Calculated properties

Ba$_2$S$_2$Se$_2$Si [P2$_1$/m] by PBEsol ΔSCF, scaled to measurement => estimated energy of the first Ce³⁺ 4f–5d absorption band 3.28 eV
gadolinium oxyorthosilicate [Pnma] by PBEsol ΔSCF, scaled to measurement => estimated energy of the first Ce³⁺ 4f–5d absorption band 3.25 eV
Sr2LaSbO6 [P21/c] by r2SCAN+U ΔSCF, scaled to measurement => estimated energy of the first Ce³⁺ 4f–5d absorption band 3.00 eV
BaGa$_2$Se$_6$Si [P1] by r2SCAN+U ΔSCF, scaled to measurement => estimated energy of the first Ce³⁺ 4f–5d absorption band 3.03 eV